DFT results

Task: estimate the HSE06 result for tetragonal La2O2Pt (I4/mmm).
Answer: calculated least direct gap 1.37 eV and density 8.30 g/cm³

Q: What does HSE06 give for orthorhombic F6HfPb (Cmme)?
A: The calculated least direct gap is 6.63 eV.

Q: What does HSE06 give for rhombohedral Cs2O (R-3m)?
A: The calculated least direct gap is 2.19 eV, the density is 4.19 g/cm³ and the energy above competing phases is -92 meV/atom.
Experiment gives it a smallest direct gap of 2.2 eV (powder, 4.2 K, optical absorption) and a density of 4.65 g/cm³ (hexagonal, 298 K).

Q: What does HSE06 give for beta-I2Zr?
A: The calculated least direct gap is 0.75 eV.
In experiments on it, the band gap is 0.1 eV (β (WTe2 type), approximate, electrical).